- NbN in P-62m: GGA-PBEsol average volume per atom 11.2 Å³ per atom [experiment: NbN (Fm-3m): volume 10.57 Å³/atom (diffraction)]
- tungsten sulfide (WS3) in P4/nmm, tetragonal, at 1.5 GPa: PBE+D3(BJ) average volume per atom 26.9 Å³ per atom
- Hf1 S1 Se1 in P-3m1, trigonal: vdW-DF-C09 average volume per atom 23.0 Å³ per atom
- CaPbZr2O6 in P4/mmm: GGA-PBE average volume per atom 14.4 Å³ per atom
- F1 O1 V1 in P21/c, monoclinic, +1% uniaxial strain parallel to [001]: GGA-PBEsol average volume per atom 10.0 Å³ per atom
- defect chalcopyrite ZnGa2S4 in I-4, tetragonal: GGA-PBEsol average volume per atom 20.4 Å³ per atom
- Hg4SSeTe2 in Pm: PBE+D3(BJ) average volume per atom 31.8 Å³ per atom
- Bi4PO4Cl in C2/m, -2% biaxial strain in the (001) plane: GGA-PBE average volume per atom 19.0 Å³ per atom